As measured, HfFe6Ge6 (P6/mmm) has an ordered moment of 1.9 μB (for Fe, powder neutron diffraction at low temperature). According to optB88-vdW, HfFe6Ge6 [P6/mmm] has a density of states within about 0.4 eV of the Fermi energy of 0.922 states/eV per atom, a spin polarization ratio near the Fermi energy of -25.24 % and a highest spin magnetic moment among all atomic sites of 1.796 Bohr magnetons.
According to r²SCAN+rVV10, GeGa2S4 [R-3m] has a density of states within about 0.2 eV of the Fermi energy of 0.127 states/eV per atom.
According to SevenNet-l3i5 (machine-learned potential), Sr2BiNbO6 [No. 123] has a minimum optical phonon frequency ω_min at the Γ point (imaginary modes negative) of -203.3 cm-1.
At the SevenNet-0 (machine-learned potential) level, ordered GeZr0.5Ti0.5O3 [No. 107] shows a minimum optical phonon frequency ω_min at the Γ point (imaginary modes negative) of -181.4 cm-1.
At the r2SCAN level, YbSi [No. 63] (+0.8% uniaxial strain along [100]) (remark: without LO-TO splitting) shows a highest Γ-point phonon frequency of 393 cm-1.
According to PET-OMat-S (machine-learned potential), In4Al2P3As3 [No. 25] has a cell volume per atom of 25.8 Å^3/atom.
As measured, BN (hexagonal (layered), P63/mmc) has a smallest direct gap of 6.42 eV (film, 300 K, photocurrent excitation spectroscopy). At the GW (G0W0@PBE) level, BN [No. 187] shows a calculated minimum direct energy gap of 5.905 eV.
According to r2SCAN, ordered In0.5Sc0.5N [No. 156] has a conduction-band effective mass of 0.22 m_e.
According to PBE, FeCo2Ni [No. 12] (-1.5% uniaxial strain along [010]) has a cell volume per atom of 11.1 Å^3/atom.
At the PBEsol level, Li2Eu [No. 227] shows a magnetic moment per atom of 2.55 μB/atom.
As measured, Sn (Fd-3m) has a volume of 34.19 Å³/atom (diffraction). According to PBE, gray tin (Sn) has a cell volume per atom of 36.8 Å^3/atom.
According to vdW-DF2, MgCd5Se3Te3 [No. 156] (-0.5% uniaxial strain along [0001]) has a calculated minimum direct energy gap of 0.362 eV.
According to r2SCAN, ordered Zr0.5Ti0.5PdSi2 [No. 6] (-1% biaxial strain in the (100) plane) has a density of states within about 0.2 eV of the Fermi energy of 0.274 states/eV per atom, a strain energy of 1.667 meV per atom and an average in-plane normal stress (+ tensile, − compressive) of -1.661 GPa.
At the LDA level, Ga2Al2N3As [No. 6] shows a cell volume per atom of 13.1 Å^3/atom.
According to PBE+D3(BJ), VMoS2Se2 [No. 187] (on the lattice of TaMoS2Se2) has a density of states within about 0.2 eV of the Fermi energy of 0.180 states/eV per atom, a spin polarization ratio near the Fermi energy of -23.51 % and a highest spin magnetic moment among all atomic sites of 0.895 Bohr magnetons.
At the RPBE level, ZrSn3S8 [No. 166] shows a cell volume per atom of 25.5 Å^3/atom.